First-principles data

compound	space group	case	experiment	functional	remark	result
Ga3Se2S	-	atomically thin sheet	-	PBEsol	doubtful: it includes the strain energy of another functional's geometry	alloy formation energy referenced to the corresponding GaSe and GaS sheets 1.602 meV atom⁻¹
hexagonal diamond silicon	P63/mmc, No. 194	(10-10) surface, H-capped slab of thickness 16.7 Å	-	PBE	-	electron affinity (EA) 3.85 eV
hexagonal TaMoC2	P-6m2, No. 187	(11-20) surface, film 8.9 angstroms in thickness	-	PET-MAD-S 1.6 (machine-learned potential)	-	specific surface energy 3.25 J m-2
molybdenum trioxide-II	P21/m, No. 11	F dopant on an O site (site 2 of 3), substitution level 1/24	-	rVV10	-	energy of substitution -0.49 eV
orthorhombic Lu3Pt2NiBi3	Imm2, No. 44	-	-	PBEsol	-	length of lattice vector a 4.589 Å; cell length b 13.74 Å; cell length c 6.498 Å; D_calc 12.97 g/cm³; mean nearest-neighbor separation 2.768 Å; minimum interatomic distance 2.715 Å
monoclinic ordered BiSbSe0.5S0.5Te2	Cm, No. 8	atomically thin sheet, 2 ML	-	PBE+D3(BJ)	-	direction-averaged hole mass m_h (harmonic mean) 0.428 m0
orthorhombic ordered BiOCl0.75Br0.25	Amm2, No. 38	neutral Bi self-interstitial, vs. pure elements, 24 atoms/cell	-	PBE	-	ΔE_f 3.07 eV
YNbO4	P21	-	-	MACE-MPA-0 (machine-learned potential)	-	bulk modulus B_0 129 GPa
Sn3N4	P31c	Ga substituting for Sn (site 1 of 2), 1 in 12	-	r2SCAN	-	highest spin magnetic moment among all atomic sites 0.288 Bohr magnetons
monoclinic Ba2LaSbO6	C2/m, No. 12	(010) surface, film 6.1 angstroms in thickness	-	PBE+D3(BJ)	-	ionization energy 4.23 eV
tetragonal ordered In0.25Ga0.25Al0.5N	I-4, No. 82	neutral antisite In on the Ga sublattice, vs. pure elements, 40 atoms/cell	-	PBE	doubtful: it includes the strain energy of another functional's geometry	ΔE_f 1.37 eV
Ge3Si2C	Cm	neutral Si vacancy (next to 1 C), 36-atom cell, from the pure elements	-	PBE	-	ΔE_f 2.06 eV
tetragonal ZrO2 (zirconia)	P42/nmc, No. 137	-	volume 11.16 Å³/atom (diffraction)	PET-OMAD-S (machine-learned potential)	-	atomic volume 11.1 Å³ per atom
hexagonal CoCu	P-6m2, No. 187	(11-20) surface, film 4.9 angstroms in thickness	-	PBE	doubtful: it includes the strain energy of another functional's geometry	specific surface energy 2.48 J m-2
NbSnPtSe5S	-	atomically thin sheet	-	optB88-vdW	-	formation energy -0.40 eV/atom
L12 Ag3Au	Pm-3m	-	-	PBE	-	N(E) within ~0.2 eV of E_F 0.306 states/eV per atom
monoclinic In2SbBi	P21/m, No. 11	(010) surface, film 7.2 angstroms in thickness	-	PBEsol	doubtful: the cells may differ in a second way, such as a distortion that only some of them made, so their differences needn't come from the stated change	specific surface energy 0.47 J m-2
monoclinic NiAl3 (nickel trialuminide)	C2/m, No. 12	(010) surface, film 5.6 angstroms in thickness	-	PBEsol	doubtful: the average over energy may be far from the value at the Fermi level itself, and can even change the other way	N(E) within ~0.2 eV of E_F 0.584 states/eV per atom
alpha-tin monoxide	P4/nmm, No. 129	atomically thin sheet, 1 layer thick	SnO (P4/nmm): ionisation energy 4.65 eV (film, p-type, measured in air, photoelectron spectroscopy in air)	PBE+D3(BJ)	-	ionization energy 5.39 eV
thenardite (sodium sulfate)	Fddd, No. 70	(010) surface, film 9.5 angstroms in thickness	-	LDA	-	electron affinity (EA) 2.22 eV
hexagonal Ti3Se4	P63/m, No. 176	neutral Ti-site vacancy, supercell size: 28 atoms, chemical potential limit: Se-rich	-	PET-MAD-S 1.6 (machine-learned potential)	-	ΔE_f -0.85 eV
trigonal Ti3NbAl2C2	P3m1, No. 156	Ge dopant on a C site (next to 6 Ti), x_Ge = 12.5%	-	PBE	-	length of lattice vector a 3.124 Å; cell length c 13.85 Å; doped-site bond distance d_avg, averaged over the 6 nearest neighbours 2.355 Å; volumetric strain based on volume per atom 3.636 %
L10 PdPt	P4/mmm, No. 123	-	-	r2SCAN	-	atomic volume 15.1 Å³ per atom
A15 triniobium aluminide	Pm-3n, No. 223	-	-	PBEsol	-	N(E) within ~0.4 eV of E_F 1.285 states/eV per atom; max. Γ phonon freq. (computed cell) 297.8 cm^-1